TiFeVO5 [Cm] was studied in r²SCAN, where its magnetic moment equals 0.0 Bohr magnetons per atom. Cr2CoO4 spinel (-2.4% biaxial strain in the (001) plane) was studied in PBEsol, where its magnetic moment equals 1.3 Bohr magnetons per atom. When unstrained Cr2CoO4 (spinel, Fd-3m) is measured, the saturation moment per atom is 0.0257 μB (4 K). Within RPBE, PtCo [Pm-3m] (on the lattice of CoTi) is found to have a magnetic moment of 1.2 Bohr magnetons per atom. In experiments on unstrained PtCo (P4/mmm), the net moment is 1.2 μB/atom. Within LDA, Fe4NiCo3 [Im-3m] is found to have a magnetic moment of 2.1 Bohr magnetons per atom. Within rVV10, rhombohedral CrCl3 (-1.5% uniaxial strain along [11-20]) is found to have a magnetic moment of 0.8 Bohr magnetons per atom. As measured, unstrained CrCl3 (rhombohedral low-temperature phase, R-3) has a saturation moment per atom of 0.75 μB (in a saturating field, 2 K, magnetization). KLaCr2O6 [P4/mmm] (at 8 GPa) was studied in PBEsol, where its magnetic moment equals 0.4 Bohr magnetons per atom. Ni2FeMn [Imm2] (+1% biaxial strain in the (100) plane) was studied in PBEsol, where its magnetic moment equals 0.0 Bohr magnetons per atom. Within r²SCAN, Co7Mo4Ta2 [R3m] is found to have a magnetic moment of 0.9 Bohr magnetons per atom. VFeN2Cl2 [P-6m2] (+1% uniaxial strain along [1-100]) was studied in rev-vdW-DF2, where its magnetic moment equals 0.7 Bohr magnetons per atom. MnCdTe2 [P4/mmm] was studied in r²SCAN (remark: not the ground state), where its magnetic moment equals 1.2 Bohr magnetons per atom. Mn2ZnTe4 [Fd-3m] (+0.8% biaxial strain in the (110) plane) was studied in PBE, where its magnetic moment equals 1.1 Bohr magnetons per atom. MnBi2CoO6 [C2/c] was studied in PBE+U, where its magnetic moment equals 0.6 Bohr magnetons per atom. PtFeLaGe2 [I-4m2] (+3% biaxial strain in the (001) plane) was studied in PBEsol, where its magnetic moment equals 0.5 Bohr magnetons per atom. SrVBi2 [I4/mmm] (-1.5% biaxial strain in the (001) plane, other dimensions held) was studied in PBEsol, where its magnetic moment equals 0.7 Bohr magnetons per atom. Within WC, La4Mn3FeSi4 [Pmm2] (-3% biaxial strain in the (001) plane) is found to have a magnetic moment of 0.5 Bohr magnetons per atom. Within LDA, Co7Mn [Pmm2] (remark: doubtful) is found to have a magnetic moment of 1.0 Bohr magnetons per atom. Within PBEsol, InTi [Pm-3m] (on the lattice of HfIn) is found to have a magnetic moment of 0.4 Bohr magnetons per atom. Within PBE, rocksalt NiO (remark: not the ground state; doubtful) is found to have a magnetic moment of 0.9 Bohr magnetons per atom. Within PBEsol, Ni4Co3Fe3 [P4mm] (remark: doubtful) is found to have a magnetic moment of 0.9 Bohr magnetons per atom. Experiment gives Ni4Co3Fe3 (alloy, Fm-3m) a saturation moment per atom of 1.459 μB (saturation magnetisation from 60-300 K extrapolated to 0 K). Within PBE+U, Co3TaLi4O8 [R-3m] is found to have a magnetic moment of 0.6 Bohr magnetons per atom. Within PBE, Fe2PtNi9 [P4/mmm] is found to have a magnetic moment of 1.0 Bohr magnetons per atom. Within PBEsol, Heusler SnMnNi2 [Fm-3m] (-0.75% biaxial strain in the (111) plane) is found to have a magnetic moment of 1.0 Bohr magnetons per atom. Experiment gives unstrained SnMnNi2 (Fm-3m) a saturation moment per atom of 1.012 μB (saturation magnetisation). ordered Mn2Ga0.5Al0.5B2 [C2/m] was studied in r²SCAN, where its magnetic moment equals 0.9 Bohr magnetons per atom. Within PBE0, trigonal FePO4 (-0.5% biaxial strain in the (11-20) plane) (remark: not the ground state) is found to have a magnetic moment of 0.8 Bohr magnetons per atom.